{"formula": "tetragonal As3Cs2K2Mg4Sb", "sg": "I4mm, tetragonal", "case": "biaxially strained by -0.75% in the (001) plane", "xc": "DD-r²SCANH", "calculated minimum direct band gap [eV]": 2.156}
{"formula": "SrGe4Se5", "sg": "Immm", "xc": "PBEsol", "calculated minimum direct band gap [eV]": 0.567}
{"formula": "CdSnS2", "sg": "C2/m", "case": "+1.2% biaxial strain in the (001) plane", "xc": "HSE06", "calculated minimum direct band gap [eV]": 1.090}
{"formula": "K2ZnTe2", "sg": "Ibam", "measured": "band gap = 3.0 eV (powder, optical)", "xc": "vdW-DF2", "calculated minimum direct band gap [eV]": 1.715}
{"formula": "Li5Br4F", "sg": "R-3m", "xc": "r²SCAN", "calculated minimum direct band gap [eV]": 5.211}
{"formula": "rhombohedral As2BeK3Rb", "sg": "R3m, rhombohedral", "case": "cell parameters taken from K3RbBeP2", "xc": "HSE06", "calculated minimum direct band gap [eV]": 1.810}
{"formula": "ScAl4Sb5", "sg": "I-4", "xc": "HSE06", "calculated minimum direct band gap [eV]": 2.094}
{"formula": "SrCaAg4S4", "sg": "C2/m", "xc": "DD-RSH-CAM", "calculated minimum direct band gap [eV]": 2.226}
{"formula": "orthorhombic AlGaIn3Sb5", "sg": "Imm2, orthorhombic", "xc": "HSE06", "calculated minimum direct band gap [eV]": 0.642}
{"formula": "CaZr2TeO8", "sg": "Cmmm", "xc": "LAK", "calculated minimum direct band gap [eV]": 3.512}
{"formula": "monoclinic Cd4Hg2S3Se2Te", "sg": "C2, monoclinic", "xc": "HSE06", "calculated minimum direct band gap [eV]": 1.155}
{"formula": "trigonal Ca2Ga2S5", "sg": "P-3m1, trigonal", "xc": "optB88-vdW", "calculated minimum direct band gap [eV]": 0.587}
{"formula": "tetragonal Li2O", "sg": "P42/mnm, tetragonal", "case": "-3.6% biaxial strain in (110), no Poisson relaxation", "xc": "PBE0", "calculated minimum direct band gap [eV]": 5.787}
{"formula": "hexagonal Mg5O6Zn", "sg": "P-6m2, hexagonal", "xc": "PBE0-1/3", "calculated minimum direct band gap [eV]": 6.091, "median optical excitation energy [eV]": 13.99}
{"formula": "tetragonal GaNaO4Zn2", "sg": "I-42m, tetragonal", "case": "+2% biaxial strain in (110), no Poisson relaxation", "xc": "HSE06", "calculated minimum direct band gap [eV]": 3.228}
{"formula": "tetragonal BrF4Li", "sg": "I-4, tetragonal", "xc": "TASK", "calculated minimum direct band gap [eV]": 4.568}
{"formula": "SnGe3SeTe3", "sg": "Pm", "case": "-1% biaxial strain in the (001) plane", "xc": "HISS", "calculated minimum direct band gap [eV]": 0.952}
{"formula": "NaAgF2", "sg": "P21/m", "case": "+1% uniaxial strain along [100]", "xc": "PBEsol", "calculated minimum direct band gap [eV]": 1.149}
{"formula": "monoclinic Br4C2S2", "sg": "P21/c, monoclinic", "xc": "ωB97X", "calculated minimum direct band gap [eV]": 8.555}
{"formula": "Pb2HgSe2Te", "sg": "P-3m1", "xc": "HSE06", "calculated minimum direct band gap [eV]": 1.162}
{"formula": "monoclinic AlInS6Si2", "sg": "Cm, monoclinic", "case": "+2.4% [100] uniaxial strain", "xc": "HISS", "calculated minimum direct band gap [eV]": 2.873}
{"formula": "SrZrP2O8", "sg": "C2/m", "xc": "PBE0+SOC", "calculated minimum direct band gap [eV]": 6.742}
{"formula": "cubic Ca6O8Sn", "sg": "Fm-3m, cubic", "case": "at p = 1.5 GPa", "xc": "TPSSh", "calculated minimum direct band gap [eV]": 4.515}
{"formula": "TiO2", "sg": "P3221", "measured": "TiO2 (anatase, I41/amd): smallest direct gap = 3.5 eV", "xc": "HSE06", "calculated minimum direct band gap [eV]": 5.150}
{"formula": "Cu2GeS2Te", "sg": "Imm2", "case": "+2% uniaxial strain along [010], other dimensions held", "xc": "HSE06", "calculated minimum direct band gap [eV]": 1.215, "energy difference ΔE with respect to the unstrained lattice [meV atom⁻¹]": 3.101, "axial stress under uniaxial loading (tensile positive) [GPa]": 2.297}
{"formula": "trigonal Bi2O6Sr", "sg": "P-31m, trigonal", "case": "at p = 12 GPa", "xc": "PBEsol", "calculated minimum direct band gap [eV]": 1.702}
{"formula": "half-Heusler CoSnTa", "sg": "F-43m, cubic", "xc": "rSCAN", "calculated minimum direct band gap [eV]": 1.733}
{"formula": "rhombohedral Al4SSb4Zn", "sg": "R3m, rhombohedral", "case": "+3.38% [0001]/[1-100] shear strain", "xc": "LDA", "calculated minimum direct band gap [eV]": 0.273}
{"formula": "8H-CSi", "case": "at p = 4 GPa", "measured": "CSi (3C, F-43m) at ambient pressure: smallest direct gap = 6.0 eV (298 K)", "xc": "HSE06", "calculated minimum direct band gap [eV]": 3.855}
{"formula": "LuFCl2", "sg": "C2/c", "case": "at 12 GPa", "xc": "PBEsol", "calculated minimum direct band gap [eV]": 4.680}
{"formula": "orthorhombic ordered AlP0.25As0.75", "sg": "Pmm2, orthorhombic", "case": "-1.5% [001] uniaxial strain", "xc": "LDA", "calculated minimum direct band gap [eV]": 1.171}
{"formula": "BaRaCaSeO6", "sg": "F-43m", "case": "on the lattice of BaRaCaTeO6", "xc": "vdW-DF2", "calculated minimum direct band gap [eV]": 0.891}